Calculated properties

* GeBi4Te7 [P-3m1], +2.25% shear strain between [11-20] and [1-100]: LDA theoretical minimum direct energy gap 0.359 eV [measured: unstrained GeBi4Te7 (layered, alternating Bi2Te3 quintuple and GeBi2Te4 septuple layers, PbBi4Te7 type, P-3m1): band gap = 0.17 eV (single crystal, 23 K, ARPES)]
* PbSc2ZrO6 [P21/c]: HSE06 theoretical minimum direct energy gap 1.598 eV
* B6O (boron suboxide) [R-3m, #166]: HSE06@PBE theoretical minimum direct energy gap 2.830 eV
* AlB5N6 [R32]: PBE0@PBE theoretical minimum direct energy gap 5.933 eV
* ThTi2O6 (thorium titanate) [C2/c, #15], +1% uniaxial strain along [010]: HSE06 theoretical minimum direct energy gap 5.069 eV
* Rb2CaZnF6 [P4/mmm, #123], on the lattice of K2CaZnF6: HSE06@PBE theoretical minimum direct energy gap 8.244 eV
* zinc-blende ZnSe, +1% biaxial strain in the (001) plane, other dimensions held: mBJ theoretical minimum direct energy gap 2.555 eV [measured: unstrained ZnSe (cubic, F-43m): band gap = 2.67 eV (300 K)]
* 2H-gallium phosphide, +2.4% uniaxial strain along [11-20]: PBE theoretical minimum direct energy gap 1.048 eV [measured: GaP (P63mc): band gap = 2.19 eV (nanostructure, film, 10 K, photoluminescence excitation)]